First-principles data

DFT-r2SCAN gives AlGaBN3 in Pm an alloy formation enthalpy from the P3m1 parent compounds AlB₂N₃ and AlGa₂N₃ of 99.61 meV atom⁻¹.
PBE+D3(BJ) predicts that the (100) surface plane of Ag-Cu-Au-Sn compound AgCu₂AuSn₂ in I4mm (4.1 Å thick) has an average DOS within approximately ±0.2 eV of the Fermi level of 0.433 states/eV per atom.
SCC-DFTB (tight binding) predicts that a (0001)-oriented 4H-Ag surface in P6₃/mmc (7.1 Å thick) has a surface energy per unit area of 1.08 J/m². Experimentally, Ag (Fm-3m) has a mean surface energy of 1.13 J/m².
DFT-PBEsol gives a magnesium atom occupying a silver lattice site (Mg(Ag)) in AgTa₂Sb₃ (silver tantalum antimonide) in P4̄m2 (1 out of 4) a substitutional energy of -0.32 eV.
LAK gives Pb3Se2Te in Immm (remark: doubtful: it includes the strain energy of another functional's geometry) a ΔHf of -0.62 eV per atom.
rSCAN predicts that a (0001)-oriented ordered W₀.₂₅Mo₀.₇₅ surface in R3̄m (4.5 Å thick) (remark: doubtful) has an average DOS within approximately ±0.2 eV of the Fermi level of 0.624 states/eV per atom.
DFT-r2SCAN gives a neutral beryllium interstitial (Beᵢ) in BeZn₂S₃ (beryllium zinc sulfide) in P3m1 (24-site supercell, all Δμ = 0 relative to the elemental phases) an E_form of 3.74 eV.
DFT-PBEsol predicts that the (110) surface plane of InSb (indium antimonide) (11.5 Å thick) has a calculated bandgap energy of 0.56 eV. In the lab, bulk InSb (ZnS type, F-43m) shows a band gap of 0.17 eV (298 K).
r2SCAN+D3(BJ) predicts that PbHgSe₂ (lead mercury selenide) in R3m has a lattice constant a of 4.338 Å, a unit cell dimension c of 24.07 Å, a volumetric mass density of 7.185 g/cm^3, an average nearest-neighbor distance ⟨dNN⟩ of 2.707 Å and an average spacing between neighboring layers of 8.024 Å.
DFT-HSE06 predicts that the (110) surface plane of AlN (aluminum nitride) in F4̄3m (4.6 Å thick) has a calculated bandgap energy of 2.80 eV. Experiment gives bulk AlN (zinc blende, F-43m) a band gap of 5.34 eV (indirect).
DFT-PBE predicts that a germanium atom occupying an antimony lattice site (Ge(Sb)) in InGaAsSb in R3m (1 out of 7) has a substitutional energy of 0.40 eV.
DFT-PBEsol gives CsLaSi4 in C2221 a lattice constant a of 9.245 Å, a cell parameter along the b axis of 9.622 Å, a unit cell dimension c of 6.431 Å, a volumetric mass density of 4.460 g/cm^3, an average nearest-neighbor distance ⟨dNN⟩ of 2.673 Å and an average distance from Cs to its 20 nearest neighbors of 3.711 Å.
rev-vdW-DF2 predicts that a sheet of 2H-MoTe2 in P63/mmc (3 layers) has a calculated bandgap energy of 0.83 eV. In experiments on MoTe2 (P63/mmc), the optical gap is 1.1 eV (monolayer, direct).
DFT-PBE predicts that a zinc atom occupying a magnesium lattice site (Zn(Mg)) (next to 3 Ge and 9 Mg) in Mg₅Ge (magnesium germanide) in R32 (1 out of 20) has a lattice constant a of 5.423 Å, a unit cell dimension c of 14.97 Å, a ⟨d⟩ from the doped site to its 12 NNs of 3.082 Å and a volume change per atom of -1.282 %.
DFT-PBEsol predicts that a manganese atom occupying an iron lattice site (Mn(Fe)) in AgFeO₂ (silver iron oxide) in R3̄m (doped with 25% manganese) has a lattice constant a of 2.821 Å, a unit cell dimension c of 18.93 Å, a ⟨d⟩ from the doped site to its 6 NNs of 1.917 Å and a volume change per atom of 0.578 %.
PBE0@PBE gives NaLuO₂ (sodium lutetium oxide) in I4₁/amd a calculated bandgap energy of 6.64 eV.
rSCAN predicts that a (001)-oriented cotunnite-type SrH₂ surface (10.8 Å thick) (remark: doubtful: it includes the strain energy of another functional's geometry) has a surface energy per unit area of 0.60 J/m².
r2SCAN+D3(BJ)-ATM gives an aluminum atom occupying a silicon lattice site (Al(Si)) (site 1 of 2) in TaSiC₂ in P3m1 (1 out of 8) an average DOS within approximately ±0.4 eV of the Fermi level of 0.179 states/eV per atom.
DFT (LDA) gives a neutral germanium interstitial (Geᵢ) in beta-Ge₃N₄ in P6₃/m (28-site supercell) a calculated width of the largest electronic gap close to EF of 2.738 eV and a calculated highest occupied to lowest unoccupied eigenvalue gap of 0.000 eV.
DFT-PBEsol predicts that the (110) surface plane of CdTe (cadmium telluride) (6.9 Å thick) has an average nearest-neighbor distance ⟨dNN⟩ of 2.761 Å, a film thickness measured between the outermost atomic centers of 4.958 Å and a shortest nearest-neighbor distance of 2.748 Å.
GFN1-xTB (tight binding) predicts that SnCSi₁₀ in Pm has an alloy formation enthalpy from the P3m1 parent compounds SnSi₅ and CSi₅ of -37.07 meV atom⁻¹.
DFT-PBEsol gives a tin atom occupying an indium lattice site (Sn(In)) in ordered In₀.₅Al₀.₅N in I4̄2d (+1.2% biaxial strain in the (001) plane (indexed on the ordered cell), 1 in 8) a substitutional energy of 0.91 eV.
PW91 gives the (001) surface of brezinaite (Cr3S4) in C2/m (10.8 Å film) an average DOS within approximately ±0.2 eV of the Fermi level of 0.399 states/eV per atom, a spin polarization ratio near the Fermi energy of 36.18 % and a maximum atom-resolved spin moment of 3.086 μ_B.
AM05 gives AlB2-type ScB₂ (remark: doubtful: it includes the strain energy of another functional's geometry) a ΔHf of -0.94 eV per atom. When it is measured, the formation enthalpy is -307 kJ/mol (AlB2 type, solution calorimetry).
PBE+D3(BJ) predicts that an atomically thin sheet of SnPt₂S₃Se₃ in Cm (1 ML) (remark: doubtful) has a valence band maximum below the vacuum level of 5.52 eV.
PET-OMat-S+D3(BJ) (machine-learned potential) gives rhombohedral WS₂ a volume of 17.6 A^3/atom. In experiments on it, the volume is 17.74 Å³/atom (diffraction).
LAK gives a neutral hafnium vacancy defect (Vac(Hf)) in t-HfO₂ (24-site supercell) a total spin moment per cell of 4 μ_B and a maximum atom-resolved spin moment of 0.699 μ_B.
DFT-PBE gives GeC₃Si₁₂ in Pm an average DOS within approximately ±0.4 eV of the Fermi level of 0.119 states/eV per atom.
DFT-r2SCAN gives the Ru-Co compound RuCo₅ in C2/m a magnetization M of 1.64 μB/atom.
PBE+D3(BJ) gives a chlorine atom occupying a sulfur lattice site (Cl(S)) in ordered MoS₀.₅Se₁.₅ in P6̄m2 (1 out of 6) (remark: doubtful: the moment doesn't fit the electron count, so bands are partly filled on this k-mesh) a total spin moment per cell of 0.841 μ_B and a maximum atom-resolved spin moment of 0.194 μ_B.
PET-OMat-S (machine-learned potential) gives BaSeS in Cc a Hill shear modulus of 11.52 GPa and an E_Hill of 30.73 GPa.
DFT-PBEsol gives YPtSb (yttrium platinum antimonide) in F4̄3m a volume of 23.2 A^3/atom. As measured, YPtSb (F-43m) has a volume of 23.05 Å³/atom (diffraction).